First-principles data

crystal & symmetry & system & theory & calculated minimum direct band gap [eV] & experiment \\
\hline
ordered Sc$_{0.4}$In$_{0.2}$Al$_{0.4}$N & C2/m, No. 12 & (100) surface, slab thickness = 8.8 Å & DFT (LDA) & 0.604 & - \\
sodium selenide Na$_{2}$Se & - & (110) film, thickness of about 10 Å, with substitution of the outermost Na by Li & HSE06@PBE & 3.212 & - \\
ZnSnSb2 & I-42d & (110) surface, 4.4 Å film & hybrid DFT (HSE06) & 1.354 & bulk ZnSnSb2 (I-42d): band gap = 0.4 eV \\
Sb4S3Se3 & Pmc21 & sheet, 2 layers & rev-vdW-DF2 & 0.976 & Sb4S3Se3 (alloy, Pnma): band gap = 1.33 eV (nanostructure, optical absorption) \\
zinc-blende GaN & F-43m & - & DFT-PBEsol & 1.614 & band gap = 3.3 eV (zincblende, 0 K, direct) \\
2H-SiC & P63mc & (10-10) surface, 5.3 Å film, hydrogen-capped & PBE0@PBE & 5.277 & bulk SiC (cubic, F-43m): smallest direct gap = 6.0 eV (300 K) \\
ordered Ba$_{0.5}$Ca$_{0.5}$F$_{2}$ & R-3m, No. 166 & (11-20) surface, slab thickness = 8.3 Å & PBE0@PBE & 8.205 & - \\
alpha-PbO & P4/nmm & - & HSE06@PBE & 3.233 & smallest direct gap = 2.84 eV (300 K, optical absorption) \\